Computed values

DFT-PBEsol run on Th3P4-type La₃Se₄ finished: sound velocity, longitudinal = 4.17 km/s, transverse sound velocity vt = 2.20 km/s, Debye characteristic temperature = 248 K; vs measured: Debye temperature 201 K (calorimetric, low-temperature heat capacity)
B3LYP run on ThOTe [P4/nmm], on the r2SCAN structure (remark: it relaxed far from the starting structure) finished: theoretical minimum direct band gap = 1.96 eV; vs measured: optical gap 1.45 eV (at an unstated temperature, by optical absorption, on a single crystal)
DFT-r2SCAN run on Mn3B4 [Immm] finished: unit-cell parameter a = 2.948 Å, cell parameter along the b axis = 3.017 Å, c = 12.829 Å; vs measured: a = 2.96, b = 3.032, c = 12.86 Å (diffraction, on the paper's own axes)
DFT-HSE06 run on Ba2ZrS4 [I4/mmm] finished: theoretical minimum direct band gap = 1.55 eV
PBE0 run on alpha-La finished: volume = 39.1 Å³ per atom; vs measured: volume 37.42 Å³/atom (diffraction)
B3LYP run on Cs₂PdSe₈ [I4₁/acd] finished: formation enthalpy = -0.60 eV/atom
G0W0@HSE06 run on KF [Fm-3m], on the r2SCAN structure finished: theoretical minimum direct band gap = 11.25 eV; vs measured: band gap 10.9 eV
AM05 run on jacobsite (MnFe₂O₄) finished: net magnetization = 0.71 μB/atom; vs measured: saturation moment per atom 0.71 μB
B3LYP run on KVO₃ [Pbcm] (remark: of the electrons alone, at long wavelengths) finished: refractive index (RI) = 1.70, optical anisotropy Δn = 0.0992; vs measured: refractive index 1.842 (at 589 nm, middle principal value), size of the birefringence 0.142
MS2 run on NaSi3BO8 [P-1] finished: isotropic shear modulus = 50.1 GPa, Young's modulus (isotropic average) = 123 GPa, orientation-averaged Poisson's ratio = 0.227, elastic tensor component C11 = 226 GPa, elastic tensor component C12 = 12.2 GPa, elastic tensor component C13 = 51.0 GPa
G0W0@PBE run on Tl₆SeI₄ [P4/mnc], cell and ions relaxed in r2SCAN+rVV10 finished: theoretical minimum direct band gap = 2.29 eV; vs measured: band gap 1.86 eV
HSE06+D3 run on face-centered cubic Pb finished: volume = 28.7 Å³ per atom; vs measured: volume 30.33 Å³/atom (diffraction)
rev-vdW-DF2 run on eta-TiNi₃ [P6₃/mmc] finished: unit-cell parameter a = 5.072 Å, c = 8.277 Å; vs measured: a = 5.093, c = 8.32 Å (DO24)
AM05 run on CaFe4Sb12 [Im-3] finished: unit-cell parameter a = 9.054 Å; vs measured: a = 9.171 Å (skutterudite)
DFT-r2SCAN run on half-Heusler TiPtSn [F-43m] finished: cohesive energy (Ec) = 5.45 eV/atom
vdW-DF2 run on Ca₁₂Al₁₄O₃₃ [I-4] finished: theoretical minimum direct band gap = 1.45 eV; vs measured: Ca12Al14O33 (I-43d): optical gap 5.0 eV (approximate value, undoped insulating)
HSE06+D3 run on Pb₇O₄(BO₃)Br₃ [C2/c] finished: formation enthalpy = -1.31 eV/atom
rev-vdW-DF2 run on Nb₂CAs MAX phase finished: elastic tensor component C33 = 348 GPa, elastic tensor component C44 = 171 GPa, elastic tensor component C66 = 112 GPa
PET-MAD (a learned potential that was trained on r2SCAN), at its own relaxed structure and not DFT's run on Mg₂Cu [Fddd] finished: volume = 17.7 Å³ per atom; vs measured: volume 18.22 Å³/atom (diffraction)
revPBE+D3 run on Nd₄InSbS₉ [P4₃2₁2] finished: unit-cell parameter a = 9.998 Å, c = 27.740 Å; vs measured: a = 10.072, c = 27.829 Å (293 K, diffraction)
vdW-DF2 run on MnPd [Pm-3m] finished: volume = 15.9 Å³ per atom; vs measured: volume 15.63 Å³/atom (diffraction)
r2SCAN0 run on ilmenite-type NaBiO₃ finished: theoretical minimum direct band gap = 3.97 eV
MACE-MPA-0 (a learned potential that was trained on PBE), at its own relaxed structure and not DFT's run on InN finished: formation enthalpy = 0.09 eV/atom; vs measured: formation enthalpy -21 kJ/mol (wurtzite, 298 K)
optB88-vdW run on β-Mg₂Si finished: elastic tensor component C33 = 117 GPa, elastic tensor component C44 = 45.4 GPa, elastic tensor component C66 = 45.4 GPa; vs measured: C44 46.4 GPa (single crystal, 298 K, adiabatic)
DFT-HSE06 run on α-CsCl [Pm-3m] finished: zone-center TO phonon frequency = 80.2 cm^-1; vs measured: zone-centre TO phonon 99 cm⁻¹ (infrared reflectivity oscillator fit)
RPBE run on K₂Hg(CN)₄ [Fd-3m] finished: bulk modulus B = 13 GPa
vdW-DF3-opt2 run on Ba₃Tb₂P₄S₁₆ [Pbcn] finished: formation enthalpy = -1.26 eV/atom
PET-MAD (a learned potential that was trained on r2SCAN), at its own relaxed structure and not DFT's run on alpha-Mg₃Sb₂ finished: formation enthalpy = -0.50 eV/atom; vs measured: formation enthalpy -68 kcal/mol
r2SCANh run on orthorhombic CsPbBr3 [Pnma] finished: formation enthalpy = -1.52 eV/atom
BEEF-vdW run on AlI3 [P21/c] finished: formation enthalpy = -0.69 eV/atom; vs measured: formation enthalpy -302.9 kJ/mol, or -0.7848 eV/atom (polycrystal, 298.15 K, solution calorimetry)
revPBE run on livingstonite HgSb₄S₈ (remark: it relaxed far from the starting structure) finished: volume = 37.2 Å³ per atom; vs measured: volume 24.64 Å³/atom (diffraction)
revPBE+D3 run on Ag finished: elastic tensor component C33 = 145 GPa, elastic tensor component C44 = 60.6 GPa, elastic tensor component C66 = 60.6 GPa; vs measured: C44 46 GPa (cubic, single crystal, 298 K)